DFT results

1. (021)-oriented CoPt3O6 surface (space group No. 65): r²SCAN E_vac − E_VBM 6.0 eV
2. Sc2GeTe4 (space group No. 12): r²SCAN crystallographic density D_x 5.31 g/cm^3, energy relative to the most stable decomposition products 53 meV per atom, cohesive energy (E_coh) 4.00 eV per atom
3. LaMoO4 (space group No. 15): r²SCAN+U formation enthalpy -2.9 eV per atom
4. YZnGe (space group P63/mmc): r²SCAN modulus of rigidity 62 GPa, modulus of elasticity 150 GPa
5. NaCaBe2(BO3)2F (space group No. 9): the RPA on the volume (on PBEsol's orbitals) equilibrium volume V_0 within the random phase approximation (RPA) 10.16 Å³ per atom [measured: volume = 10.10 Å³/atom (293 K, diffraction)]
6. CaNi2F6 (space group P-31m): r²SCAN+U V/N 13 Å³ per atom
7. copper ditelluride (space group No. 12): r²SCAN+rVV10 formation enthalpy 0.0 eV per atom
8. SrMg2N2 (space group No. 164): derived from diffusion Monte Carlo on cohesion (with LDA's fixed nodes) and from the RPA on formation and cohesion (on r²SCAN's orbitals) RPA underestimation of the cohesive energy 0.09 eV per atom
9. Cu6I5Br (space group P3m1): r²SCAN+rVV10 magnetic moment per atom 0.0 Bohr magnetons per atom
10. MgCr2Se4 (space group No. 227): HSE06 fit to orders, Monte Carlo HSE06 Curie temperature by total-energy mapping 132 K
11. Sr3V2O7 (space group No. 139): r²SCAN+U crystallographic density D_x 5.29 g/cm^3, energy relative to the most stable decomposition products -1 meV per atom
12. ScZr9Al2 (space group No. 123): r²SCAN modulus of rigidity 48 GPa, modulus of elasticity 122 GPa
13. (010)-oriented RaAlSi5O2N7 surface (space group No. 1): r²SCAN (remark: may be polar) specific surface energy 1.9 J/m²
14. AlV3O9 (space group No. 15): r²SCAN+U crystallographic density D_x 2.84 g/cm^3, energy relative to the most stable decomposition products 8 meV per atom
15. (112)-oriented TaIr2Zn surface (space group No. 139): r²SCAN specific surface energy 2.3 J/m²
16. RaBiO2Br (space group No. 63): r²SCAN+rVV10 crystallographic density D_x 7.57 g/cm^3, energy relative to the most stable decomposition products -98 meV per atom, cohesive energy (E_coh) 4.41 eV per atom
17. (102)-oriented Be2SnGeP4 surface (space group No. 82): r²SCAN specific surface energy 1.1 J/m²
18. ilmenite-type cobalt metatitanate: r²SCAN+U computed E_g 2.9 eV [measured: band gap = 2.25 eV]
19. PaN (space group Fm-3m), (100) surface: GGA-PBEsol specific surface energy 2.0 J/m²
20. Fe7Al3 (space group No. 12): r²SCAN modulus of rigidity 59 GPa, modulus of elasticity 157 GPa
21. NaBeAsO4 (space group No. 82): r²SCAN modulus of rigidity 41 GPa, modulus of elasticity 102 GPa
22. CrTiSe4 (space group No. 10): r²SCAN V/N 22 Å³ per atom
23. NaB3H8 (space group Pmn21): r²SCAN+rVV10 modulus of rigidity 10 GPa, modulus of elasticity 26 GPa
24. Ir3Si2 (space group P-3m1): derived from r²SCAN and from the RPA on formation and cohesion (on r²SCAN's orbitals) absolute difference between the RPA and DFT formation energies 0.10 eV per atom